{"formula": "ZnYAsO", "sg": "P4/nmm", "case": "(100) surface, t_film = 5.9 Å", "xc": "DFT (PBE)", "E_surf [J/m^2]": 0.95}
{"formula": "TaNbC2", "sg": "R-3m", "case": "(11-20) surface, 7.9 Å film", "xc": "DFT (PBEsol)", "D(E) averaged from about 0.2 eV below to about 0.2 eV above EF [states/eV per atom]": 0.492}
{"formula": "CuCoCr", "sg": "Imm2", "case": "(010) surface, t_film = 8.7 Å", "xc": "DFT (PBE)", "remark": "doubtful", "WF [eV]": 4.46}
{"formula": "ordered Ge0.5Si0.5O2", "sg": "P21", "case": "neutral Li at an interstitial site, 24 atoms per supercell", "xc": "rev-vdW-DF2", "calculated width of the largest electronic gap close to EF [eV]": 3.673, "calculated energy separation between the highest filled and lowest empty states [eV]": 0.000}
{"formula": "ordered In0.5Ga0.5AlO3", "sg": "Cm", "case": "Ge at the Al position (6-fold site), 1 out of 6", "xc": "DFT (PBEsol)", "unit-cell parameter a [Å]": 12.45, "cell length b [Å]": 3.098, "c-axis lattice parameter [Å]": 5.898, "average distance from the dopant site to its 6 nearest neighbors [Å]": 2.060, "per-atom volume change ΔV/V0 [%]": 2.361}
{"formula": "Ni2PdPtSi2", "sg": "P3m1", "xc": "MACE-MPA-0 (machine-learned potential)", "G_Hill [GPa]": 37.30, "Young's modulus (Voigt–Reuss–Hill average) [GPa]": 102.7, "elastic constant C11 [GPa]": 254.5, "elastic constant C12 [GPa]": 164.8, "elastic constant C13 [GPa]": 122.4, "elastic constant C33 [GPa]": 117.3}
{"formula": "MnSe", "sg": "Fm-3m", "case": "(001) surface, t_film = 13.1 Å", "xc": "RPBE", "remark": "not the ground state", "D(E) averaged from about 0.2 eV below to about 0.2 eV above EF [states/eV per atom]": 0.607, "DOS spin polarization near EF [%]": -5.29, "highest spin magnetic moment among all atomic sites [μB]": 4.137}
{"formula": "Ga2AlSb3", "sg": "Pm", "case": "neutral Sb vacancy (site 4 of 6), 24-atom cell, from the pure elements", "xc": "rSCAN", "remark": "doubtful: it includes the strain energy of another functional's geometry", "E_form [eV]": 3.25}
{"formula": "Sc2InBN4", "sg": "Cm", "case": "(010) surface, t_film = 3.4 Å", "xc": "HSEsol", "remark": "doubtful: the cells may differ in a second way, such as a distortion that only some of them made, so their differences needn't come from the stated change", "IP [eV]": 5.59}
{"formula": "AlB2-type YB2", "sg": "P6/mmm", "xc": "r2SCAN meta-GGA", "D(E) averaged from about 0.4 eV below to about 0.4 eV above EF [states/eV per atom]": 0.288, "G_Hill [GPa]": 157.2, "Young's modulus (Voigt–Reuss–Hill average) [GPa]": 358.9, "elastic constant C11 [GPa]": 367.5, "elastic constant C12 [GPa]": 52.16, "elastic constant C13 [GPa]": 76.43}
{"formula": "WMoS2Se2", "sg": "P3m1", "case": "neutral Se-on-W antisite, 24-atom cell", "xc": "PBE+D3(BJ)", "mean outward relaxation of the nearest neighbours around the defect [Å]": 0.074, "largest displacement of a host atom [Å]": 0.142}
{"formula": "Tl3Th", "sg": "Pm-3m", "case": "(111) surface, t_film = 11.0 Å", "xc": "r2SCAN+SOC", "remark": "doubtful: it includes the strain energy of another functional's geometry", "E_surf [J/m^2]": 0.69}
{"formula": "Ca2ZrTiO6", "sg": "C2/m", "xc": "DFT (PBE)", "crystallographic density Dx [g/cm3]": 4.215, "average nearest-neighbour interatomic distance [Å]": 2.064, "unit-cell parameter a [Å]": 9.612, "cell length b [Å]": 5.635, "c-axis lattice parameter [Å]": 5.594, "conventional-cell β [deg]": 125.0}
{"formula": "SnGeBi4Se8", "case": "sheet", "xc": "HSE03", "calculated energy separation between the highest filled and lowest empty states [eV]": 0.128}
{"formula": "ordered W0.5Mo0.5", "sg": "Cmmm", "case": "(010) surface, t_film = 9.0 Å", "xc": "DFT-LDA", "E_surf [J/m^2]": 3.44}
{"formula": "LaNiC2", "case": "(010) film, about 9 Å thick (on the ordered crystal's own axes), with Si for the outermost C", "xc": "DFT (PBEsol)", "magnetization M [Bohr magnetons per atom]": 0.06}
{"formula": "ordered Si0.5Ge0.125Sn0.375", "sg": "R3m", "xc": "MACE-MPA-0 (machine-learned potential)", "heat of formation [eV/atom]": 0.14}
{"formula": "NiCo3Ta8", "sg": "P422", "xc": "DFT (PBE)", "crystallographic density Dx [g/cm3]": 14.93, "average nearest-neighbour interatomic distance [Å]": 2.564, "unit-cell parameter a [Å]": 6.152, "c-axis lattice parameter [Å]": 4.947, "average distance d_avg from Co to the 10 nearest atoms [Å]": 2.588, "average distance d_avg from Ni to the 10 nearest atoms [Å]": 2.600}
{"formula": "zinc-blende InP", "sg": "F-43m", "case": "(110) surface, 10.5 Å film", "xc": "DFT-LDA", "CBM depth below vacuum [eV]": 4.55, "measured": "electron affinity 4.4 eV ((110) face, derived from the photoelectric threshold)"}
{"formula": "layered hexagonal AlN", "sg": "P63/mmc", "case": "O substituting for N, 1 in 24", "xc": "DFT (PBE)", "remark": "doubtful", "M_tot per cell [μB]": 0.259, "highest spin magnetic moment among all atomic sites [μB]": 0.009}
{"formula": "GaIn2As3", "sg": "Imm2", "case": "(100) surface, t_film = 6.3 Å", "xc": "DFT (PBEsol)", "CBM depth below vacuum [eV]": 4.64}
{"formula": "WVS4", "sg": "C2/m", "case": "sheet, 1 layer", "xc": "r2SCAN+D3(BJ)-ATM", "cleavage energy [J/m^2]": 0.36}
{"formula": "Co6NbGe6", "sg": "P6/mmm", "case": "(10-11) surface, t_film = 7.5 Å", "xc": "DFT (PBE)", "calculated Eg [eV]": 0.00}
{"formula": "LaAgSb2", "sg": "P4/nmm", "case": "Bi substituting for Sb (4-fold site), 12.5% Bi", "xc": "DFT (PBEsol)", "unit-cell parameter a [Å]": 4.435, "c-axis lattice parameter [Å]": 10.44, "average distance from the dopant site to its 4 nearest neighbors [Å]": 2.928, "per-atom volume change ΔV/V0 [%]": 0.537}
{"formula": "Mg3H4O5", "sg": "P-3m1", "case": "neutral H vacancy (site 2 of 2), 48-atom cell", "xc": "rev-vdW-DF2", "mean outward relaxation of the nearest neighbours around the defect [Å]": -0.202, "largest displacement of a host atom [Å]": 0.414}
{"formula": "ordered W0.5Mo0.5SeTe", "sg": "P-6m2", "case": "Bi at the Te position, 25% Bi-doped, under +1.2% (0001) epitaxial strain", "xc": "LDA (VWN)", "calculated energy separation between the highest filled and lowest empty states [eV]": 0.000}
{"formula": "ordered FeS0.5Te0.25Se0.25", "case": "2D form", "xc": "DFT (PBE)", "remark": "doubtful", "WF [eV]": 4.82}
{"formula": "Sc7AlN8", "sg": "Cmmm", "xc": "r2SCAN meta-GGA", "calculated width of the largest electronic gap close to EF [eV]": 0.386, "calculated energy separation between the highest filled and lowest empty states [eV]": 0.386}
{"formula": "Sb2Se2Te", "sg": "R3m", "case": "sheet, 2 layers", "xc": "GLLB-SC", "calculated Eg [eV]": 0.69}
{"formula": "ordered SbOBr0.5I0.5", "sg": "P4mm", "case": "2D form, 1-layer", "xc": "PBE+D3(BJ)", "remark": "doubtful", "CBM depth below vacuum [eV]": 5.09}
{"formula": "Mg", "sg": "R-3m", "case": "(0001) surface, 20.8 Å film", "xc": "DFT-LDA", "remark": "doubtful: it includes the strain energy of another functional's geometry", "E_surf [J/m^2]": 0.62, "measured": "Mg (P63/mmc): mean surface energy 0.79 J/m²"}
{"formula": "W2Cr5", "sg": "C2/m", "case": "(110) surface, 8.0 Å film", "xc": "DFT (PBE)", "remark": "doubtful", "WF [eV]": 3.98}